DFT results

When BaSbF5 (P4/nmm, No. 129) is calculated with DFT-PBE, the net magnetic moment μ is 0.00 μB/atom.

We ran DFT (r2SCAN) on CrPSe3 (C2/m) and found that its density is 4.41 g/cm3, its energy relative to competing phases is 69 meV per atom, its cohesive energy per atom is 3.30 eV per atom and its DOS at EF is 0.21 per eV per atom.

We ran PBEsol+DMFT at 600 K with J = 0.45 eV and a fixed double counting, paramagnetic on Cr2Sc3Si3 (Cmcm, No. 63) (j: 0.45, double counting: fixed, kelvin: 600) and found that its DMFT gap in the paramagnetic phase is 0.0 eV, its ratio of the DMFT effective mass to the band mass is 1.8, its DMFT Sommerfeld coefficient per mole of formula units is 68.4 mJ/(mol K²), its largest long-lived local moment of the paramagnet along a single axis from dynamical mean-field theory is 1.1 μB and its max. local √⟨m_z²⟩ (DMFT) is 2.19 μB.

When CrGeO4 (I41md) is calculated with r2SCAN+rVV10, the density is 5.61 g/cm3, the energy relative to competing phases is 25 meV per atom, the cohesive energy per atom is 5.25 eV per atom and the DOS at EF is 0.09 per eV per atom.

We ran DFT (r2SCAN) on CaMg2 (P63/mmc) and found that its elastic shear modulus is 23 GPa and its Young's modulus is 55 GPa. When it is measured, the shear modulus is 21.3 GPa (Voigt average from measured stiffnesses).

We ran DFT (r2SCAN) on defect chalcopyrite mercury gallium selenide and found that its net magnetic moment μ is 0.00 μB/atom.

When RhNbSb (F-43m, No. 216) is calculated with DFT (r2SCAN), the incompressibility is 164 GPa, the elastic shear modulus is 46 GPa and the Young's modulus is 126 GPa.

We ran r2SCAN+U, with Eu²⁺ and U = 5 eV on Eu2SrCl6 (I4/mmm, No. 139) and found that its position of the lowest unoccupied 4f level (r2SCAN+U) is 12.1 eV and its uppermost filled 4f level position calculated with r2SCAN + Hubbard U is 1.7 eV.

When Fe8CoGa (P4/m) is calculated with DFT (r2SCAN), the mean atomic volume is 11.8 A^3/atom.

We ran DFT (r2SCAN) on ordered Cs0.5Rb0.5Au (Amm2, No. 38) and found that its net magnetic moment μ is 0.00 μB/atom.

We ran rev-vdW-DF2 on silver tetrachloroaurate (P21/c, No. 14) and found that its mean atomic volume is 24.9 A^3/atom. Experimentally, AgAuCl4 (C2/c) has a volume of 24.88 Å³/atom (diffraction).

We ran r2SCAN+rVV10 on KPO2F2 (Pnma) and found that its calculated smallest valence-to-conduction band separation at the same k-point is 6.31 eV.